Q: What does GLLB-SC give for the (0001) surface of CO2 (P3221) (6.1 Å film)?
A: The theoretical minimum direct band gap is 8.564 eV.

Q: What does PBEsol give for a (100)-oriented surface of O4TiZr (#119) (thickness t = 7.8 Å)?
A: The theoretical minimum direct band gap is 3.180 eV.
In the lab, bulk O4TiZr (alloy, Pbcn) shows a band gap of 3.65 eV (diffuse reflectance at room temperature).

Task: estimate the PET-MAD-S 1.6 (machine-learned potential) result for Mg6SSeTe4 (#12).
Answer: θ_D from elastic constants 322.8 K

Task: estimate the optB88-vdW result for a sheet of ZrCl (R-3m) (3 layers).
Answer: vacuum work function 4.13 eV

Task: estimate the PBE result for a (010)-oriented surface of AsGaIn2P2 (#44) (thickness t = 6.1 Å).
Answer: ionization potential (IP) 4.88 eV

Task: estimate the PBEsol result for a (11-20)-oriented surface of AsGaInN (#160) (thickness t = 3.6 Å).
Answer: ionization potential (IP) 5.25 eV

Task: estimate the LDA result for the (100) surface of D022 TiAl3 (I4/mmm) (7.6 Å film).
Answer: surface energy σ 2.06 J m-2

Task: estimate the PBE+D3 result for Bi4S5Sb4Se6Te (#6) (remark: doubtful: it includes the strain energy of another functional's geometry).
Answer: Bi2Sb2Se3Te3–Bi2Sb2Se3S3 mixing energy (R3m endmembers as reference) 5.898 meV per atom